DFT results

When Hg3STe2 (P3m1) (+0.75% uniaxial strain along [0001]) is calculated with PBE+D3 (remark: without LO-TO splitting), the highest phonon wavenumber at q = 0 (without LO–TO splitting) is 235 1/cm. We ran HSE06@PBE on SiGe (Pmma) and found that its calculated E_g^dir is 1.140 eV. We ran DFT (PBEsol) on GaMo4Se4S4 (Cm) (-0.75% uniaxial strain along [001]) and found that its magnetic moment is 0.1 μB per atom. When NbCrHfN3 (I4mm) is calculated with PET-OMat-S (machine-learned potential), the softest optical mode frequency at q = 0 (negative if unstable) is 32.74 1/cm. We ran r2SCAN meta-GGA on CuPt-ordered Ga2PAs and found that its calculated band gap is 1.2 eV. Measurements on Ga2PAs (alloy, F-43m) find a band gap of 2.0 eV (300 K). We ran DFT (PBEsol) on Hg3Au (Pm-3n) (remark: doubtful) and found that its DOS near E_F (about ±0.2 eV) is 0.309 states/eV per atom. When Ba2FeMoSe6 (I4/m) (at 6 GPa) is calculated with DFT-LDA (remark: doubtful), the DOS near E_F (about ±0.2 eV) is 0.627 states/eV per atom, the electron spin polarization in an energy window around E_F is -54.19 % and the highest spin moment of any atom is 2.154 Bohr magnetons. We ran DFT (PBEsol) on lonsdaleite (C) (P63/mmc) (+2% biaxial strain in the (0001) plane, other dimensions held) (remark: doubtful) and found that its elastic strain energy is 17.30 meV/atom. We ran SevenNet-0+D3(BJ) (machine-learned potential) on Ga6In2Se5S3 (P3m1) and found that its average volume per atom is 25 A^3/atom. We ran PET-MAD-S 1.6 (machine-learned potential) on Os (P6_3/mmc) (at 7.5 GPa) and found that its average volume per atom is 14 A^3/atom. In experiments on Os (P63/mmc) at ambient pressure, the volume is 13.98 Å³/atom (diffraction). We ran rev-vdW-DF2 on Sn5SbAs6 (Cm) (on the lattice of Bi5SbAs6) and found that its DOS near E_F (about ±0.4 eV) is 0.447 states/eV per atom. When Al2B3N4Sb (Cm) (at 4.5 GPa) is calculated with rev-vdW-DF2, the DOS near E_F (about ±0.2 eV) is 0.111 states/eV per atom. When K2TaNbO6 (Fm-3m) is calculated with SevenNet-0 (machine-learned potential), the energy difference ΔE with respect to the Amm2 phase is 3.11 meV/atom. We ran rev-vdW-DF2 on Sn2Ge2Se3Te (Pm) (+0.75% biaxial strain in the (001) plane) and found that its lattice parameter along the a axis is 4.667 angstrom, its b-axis lattice constant is 4.117 angstrom, its cell parameter along the c axis is 11.36 angstrom, its density is 5.682 g/cm^3, its ⟨d_NN⟩ is 2.689 angstrom and its distance from germanium to the closest atom in its first coordination shell is 2.587 angstrom. We ran GLLB-SC on Sn4S5Se3 (Cm) and found that its average electron effective mass is 0.38 m0. We ran PET-OMat-S (machine-learned potential) on AlGa3As4 (P-4m2) (remark: without LO-TO splitting) and found that its highest phonon wavenumber at q = 0 (without LO–TO splitting) is 366 1/cm. When Sn4Ge3Si3 (R3m) (+3.6% shear strain between [11-20] and [0001]) is calculated with DFT (PBEsol), the ⟨d_NN⟩ is 2.522 angstrom, the distance from silicon to the closest atom in its first coordination shell is 2.350 angstrom and the longest Si–neighbour distance in the first coordination sphere is 2.588 angstrom. When BiAgCa2O4 (Pmc2_1) is calculated with DFT (PBEsol), the density is 6.630 g/cm^3, the ⟨d_NN⟩ is 2.222 angstrom, the lattice parameter along the a axis is 3.328 angstrom, the b-axis lattice constant is 11.64 angstrom, the cell parameter along the c axis is 5.963 angstrom and the ⟨d_NN⟩ (Ca site, 5-fold coordination) is 2.402 angstrom. We ran CHGNet 0.3.0 (machine-learned potential) on Ti6CN5 (P2/m) (+2.4% biaxial strain in the (001) plane) and found that its average volume per atom is 10 A^3/atom. We ran rigid-ion Morse (force field) on TiSi2O6 (C222) and found that its average volume per atom is 16 A^3/atom. When Pt2GeSi (Pmc2_1) (+2% biaxial strain in the (001) plane) is calculated with DFT-LDA, the DOS near E_F (about ±0.2 eV) is 0.260 states/eV per atom. We ran DFT (PBEsol) on η2-CuAl (started as C2/m) and found that its average volume per atom is 14 A^3/atom. Measurements on CuAl (C2/m) find a volume of 14.03 Å³/atom (diffraction). When Mo3W2Ta (Pm) is calculated with PET-MAD-S 1.6 (machine-learned potential), the ΔH_f is 0.0 eV/atom. We ran r2SCAN+D3(BJ) on HfO2 (P42/nmc) and found that its average volume per atom is 11 A^3/atom. When HfO2 (P21/c) is measured, the volume is 11.53 Å³/atom (diffraction).